crystal; space group; system; theory; remark; magnetization M [μB/atom]; measured
orthorhombic NiEuSb; #62; -; PBE+U; -; 2.34; -
monoclinic CrPdO2; #12; uniaxially strained by +3% along [010]; HSE03; -; 0.00; -
orthorhombic NbRuO4; #65; +2.4% biaxial strain parallel to (100), zero out-of-plane strain; PBE; -; 0.02; -
L12 PtNi3; -; -; PBEsol; -; 0.58; "saturation moment per atom 0.38 μB (Cu3Au type (L1_2), ordered, annealed, ordered; extrapolated to 0 K)"
triclinic NiRb6Ge2O8; #2; -; PBE+U; -; 0.12; -
LaMn7O12; C2/m; -; r2SCAN; -; 1.40; net moment 0.2 μB/atom (a remanent moment, at a low temperature, by magnetisation measurements, on a polycrystal)
La3V5SiO14; P1; -; r2SCAN; -; 0.43; -
orthorhombic MnFeB; #69; -; LDA; -; 0.50; -
tetragonal HfVCN; #123; -; PBE; doubtful; 0.06; -
tetragonal Pd6PtFe7; #123; ε_biax = +1.5% in the (001) plane; PBE; -; 1.65; -
eskolaite (chromium sesquioxide); -; pressurized to 2.5 GPa; rev-vdW-DF2; -; 0.00; -
monoclinic MoV3Se6Te2; #6; -; rev-vdW-DF2; -; 0.14; -
monoclinic Mn3NiTe4; #12; -; r2SCAN; -; 0.38; -
CuFe11O17; Cm; -; r2SCAN; -; 0.52; -
cubic Pt2Ni; #225; -; PBE; -; 0.53; -
hexagonal ordered MnS0.5Se0.5; #187; uniaxially strained by +2% along [1-100]; PBEsol; -; 0.00; -